1. α-ruthenium triiodide [R-3, rhombohedral]: r²SCAN+rVV10 lattice parameter a 6.845 Å, lattice parameter c 18.87 Å, mass per unit volume 6.269 g/cm^3, mean nearest-neighbour distance 2.667 Å, average spacing between adjacent layers 6.290 Å; vs lab value: a = 6.791, c = 19.026 Å (single crystal, 300 K, single-crystal X-ray diffraction); RuI3 (hexagonal, P63/mcm): density = 6 g/cm³ (298 K)
2. Ta4Al2CN [P-3m1], (11-20) surface, 6.0 Å film: PBEsol WF 3.9 eV
3. ZrPtIn<sub>5</sub> [P4/mmm, tetragonal], substitutional Pd on the Pt site (PdPt), on 1 of 4 sublattice sites: PET-OMat-S (machine-learned potential) substitution energy 0.1 eV
4. MgCrF<sub>6</sub> [P312, trigonal]: HSE12s calculated occupied-unoccupied gap 3.975 eV, maximum atom-resolved spin moment 1.772 μB
5. HfNbZn<sub>2</sub> [P4/mmm, tetragonal], substitutional Ti on the Hf site (TiHf), on 1 of 8 sublattice sites: HSE06 DOS within ~0.4 eV of E<sub>F</sub> 0.435 states/eV per atom
6. Au5SiSb [P4/mmm]: r²SCAN-L (remark: doubtful) DOS within ~0.4 eV of E<sub>F</sub> 0.285 states/eV per atom
7. Pb<sub>2</sub>SeTe [R3m, rhombohedral], substitutional As on the Se site (AsSe), on 1 of 7 sublattice sites: LDA (remark: doubtful: it includes the strain energy of another functional's geometry) substitution energy 1.4 eV
8. TaNiGa [P-62m, hexagonal]: r2SCAN DOS within ~0.2 eV of E<sub>F</sub> 0.413 states/eV per atom